Calculated properties

Rb2NiF4 [I4/mmm], spins up-up-down / HSE06 / largest atomic spin magnetic moment 1.807 Bohr magnetons / ΔE with respect to the FM-start solution 0.012 meV per Ni atom
NaCrS2 [P-3m1] / GGA-PBEsol / largest atomic spin magnetic moment 2.877 Bohr magnetons / magneto-crystalline anisotropy energy per atom (positive values indicate an easy axis) -0.002 meV atom⁻¹ / magneto-crystalline anisotropy energy (MAE) per volume (positive values favour an easy axis) -0.015 MJ/m³ / m$_{L}$ (most magnetic element) -0.020 Bohr magnetons [observed: NaCrS2 (R-3m): ordered moment 2.48 μB (for Cr, powder neutron diffraction)]
cesium hexachlorouranate(IV) [P-3m1] / r2SCAN+SOC / largest atomic spin magnetic moment 1.898 Bohr magnetons / largest magnitude of the atomic orbital moment μ$_{L}$ 1.089 Bohr magnetons
tetragonal GdAgOSe [No. 129] / GGA-PBEsol / largest atomic spin magnetic moment 6.770 Bohr magnetons
cubic Ni$_{2}$GeO$_{4}$ [No. 227], ε_[110] = -1.5%, uniaxial / vdW-DF2 / largest atomic spin magnetic moment 1.570 Bohr magnetons / strain-induced change in total energy 1.569 meV atom⁻¹ / uniaxial stress σ (positive in tension) -2.928 GPa [observed: unstrained Ni2GeO4 (cubic, Fd-3m): ordered moment 2.2 μB (for Ni, 4.2 K)]
tetragonal GdSH [No. 129], 6 GPa / r²SCAN / largest atomic spin magnetic moment 6.767 Bohr magnetons
rhombohedral TiV$_{2}$MoO$_{6}$ [No. 146] / HSE06 (remark: doubtful) / largest atomic spin magnetic moment 2.122 Bohr magnetons
orthorhombic CdCoF$_{5}$ [No. 71] / HSE06 / largest atomic spin magnetic moment 3.338 Bohr magnetons
rhombohedral Ag$_{2}$MnSeO$_{6}$ [No. 146], magnetic ordering: UUD / MVS / largest atomic spin magnetic moment 3.071 Bohr magnetons
tetragonal CrHfF$_{6}$ [No. 139], ferromagnetic (001) planes stacked antiferromagnetically / PBEsol+U / largest atomic spin magnetic moment 3.750 Bohr magnetons
orthorhombic HoSCl [No. 59], ε_[001] = +0.75%, uniaxial / HSE06+D3(BJ) (remark: doubtful: the run may have ended in a false, metastable or unconverged electronic or spin state) / largest atomic spin magnetic moment 3.949 Bohr magnetons
trigonal CsScMnI$_{6}$ [No. 149] / HSE06 / largest atomic spin magnetic moment 4.550 Bohr magnetons
monoclinic Pb$_{2}$CuWO$_{6}$ [No. 12] / TASK / largest atomic spin magnetic moment 0.706 Bohr magnetons
tetragonal FeSbO$_{4}$ [No. 88], 6 GPa / GGA-PBEsol / largest atomic spin magnetic moment 3.726 Bohr magnetons
cubic Co$_{2}$InGe [No. 225] / BEEF-vdW / largest atomic spin magnetic moment 0.786 Bohr magnetons
tetragonal Li$_{2}$EuGeS$_{4}$ [No. 121], (100) in-plane biaxial strain of -0.75% / HSE06 / largest atomic spin magnetic moment 6.711 Bohr magnetons
triclinic V$_{4}$Zn$_{2}$O$_{9}$ [No. 1] / PBE+U / largest atomic spin magnetic moment 1.880 Bohr magnetons
TiMnO$_{3}$-II, (0001) in-plane biaxial strain of -2.4% / r²SCAN / largest atomic spin magnetic moment 4.375 Bohr magnetons / average in-plane normal stress (+ tensile, − compressive) -8.607 GPa [observed: unstrained TiMnO3 (R3c): ordered moment 3.9 μB (for Mn, 2 K, neutron diffraction)]
orthorhombic Ir$_{2}$NbVO$_{8}$ [No. 47] / HSE06 / largest atomic spin magnetic moment 1.176 Bohr magnetons
orthorhombic TiBr$_{2}$Cl [No. 40] / HSE12 / largest atomic spin magnetic moment 0.210 Bohr magnetons
monoclinic ordered MnGe$_{2}$Se$_{0.5}$Te$_{2.5}$ [No. 12] / HSE06 (remark: not the ground state) / largest atomic spin magnetic moment 4.471 Bohr magnetons
orthorhombic Mg$_{2}$CrAsO$_{6}$ [No. 63] / r²SCAN / largest atomic spin magnetic moment 2.870 Bohr magnetons
monoclinic SrCuCrS$_{3}$ [No. 11], up-up-down-down antiferromagnetic order / vdW-DF2 / largest atomic spin magnetic moment 2.818 Bohr magnetons / magnetic energy difference ΔE vs. the FM-start calculation 22.23 meV per Cr atom
trigonal FeIr$_{2}$ [No. 164], 120-degree spiral spin configuration / AM05 / largest atomic spin magnetic moment 2.242 Bohr magnetons